Computed values

GFN1-xTB (tight binding) gives NbWMo2S8 [Cm] (+2.4% uniaxial strain along [010]) an average volume per atom of 17.2 A^3/atom.

MACE-MPA-0 (machine-learned potential) predicts that CsVMo2O8 [P-3m1] (at 8 GPa) has an average volume per atom of 16.6 A^3/atom. When CsVMo2O8 (P-3m1) at ambient pressure is measured, the volume is 18.45 Å³/atom (diffraction).

LDA+SOC gives Al₄SbAs₃ [P-43m] ((001) plane strained biaxially by +0.75%) an average volume per atom of 23.9 A^3/atom.

PBE+D3(BJ) predicts that In4C2TeSe [R3m] has an average volume per atom of 23.5 A^3/atom.

CHGNet 0.3.0 (machine-learned potential) predicts that ZnSnN₂ [P3m1] has an average volume per atom of 14.1 A^3/atom.

DFT-LDA predicts that W₂MoSi₆ [C222] ((001) plane strained biaxially by +1.5%) has an average volume per atom of 13.4 A^3/atom.

PET-OMat-S (machine-learned potential) gives Th₂Sb₂SeO [P2₁/m] (at p = 3 GPa) an average volume per atom of 24.9 A^3/atom.

DFT (PBEsol) gives Au2ZnGeS4 [I-42m] (at 3 GPa) an average volume per atom of 20.2 A^3/atom.

WC gives TiZrO₄ [Cmmm] an average volume per atom of 11.5 A^3/atom.

EAM (force field) predicts that WMoAl₁₀ [P312] ((0001) plane strained biaxially by +2%) has an average volume per atom of 17.4 A^3/atom.

DFT (PBEsol) gives CoRu3Ni2Si3 [I-4m2] an average volume per atom of 13.5 A^3/atom.

SevenNet-l3i5 (machine-learned potential) predicts that Sc₂BN₃ [P-3m1] has an average volume per atom of 9.4 A^3/atom.

PBE+U gives EuPd₆Si₆ [Ibam] an average volume per atom of 16.0 A^3/atom.

r2SCAN meta-GGA predicts that MgCd2Zn3O6 [Cm] has an average volume per atom of 13.2 A^3/atom.

DFT (PBEsol) predicts that MgHg₃ [Pm-3m] has an average volume per atom of 21.6 A^3/atom.

DFT (PBEsol) gives NbTiAl₁₀ [P312] an average volume per atom of 16.0 A^3/atom.